DFT results

SrCaS4 (P4/nbm) was studied in HSE12s, where its computed direct band gap equals 2.438 eV and its median optical excitation energy equals 7.148 eV.
Within GLLB-SC, tin disulfide (Fd-3m) (P = 1 GPa) is found to have a computed direct band gap of 2.552 eV. When SnS2 (P-3m1) at ambient pressure is measured, the smallest direct gap is 2.88 eV (optical measurement).
Ba3VN3 (Cmcm) was studied in DFT-HSE06, where its computed direct band gap equals 0.947 eV.
Within HSE06+D3(BJ), In2GaSe2S (P3m1) is found to have a computed direct band gap of 1.371 eV and a harmonic mean of the directional hole effective masses of 0.320 m₀.
Within PBE0, alpha-rhombohedral boron (+2.4% (11-20) biaxial strain) is found to have a computed direct band gap of 3.213 eV. Experiment gives B (amorphous) a smallest direct gap of 2.08 eV (298 K, onset of direct absorption, tentative assignment, 0.37 um film, optical absorption).
Within DFT (LDA), Ba2Bi2O5 (P2_1/c) is found to have a computed direct band gap of 1.958 eV.
Within DD-PBE0, Cs2PdHgBr6 (I4/mmm) (-1% uniaxial strain along [100]) is found to have a computed direct band gap of 2.497 eV.
IrInS4 (P2/m) (lattice fixed to that of IrAuS4) was studied in DFT-HSE06, where its computed direct band gap equals 1.488 eV.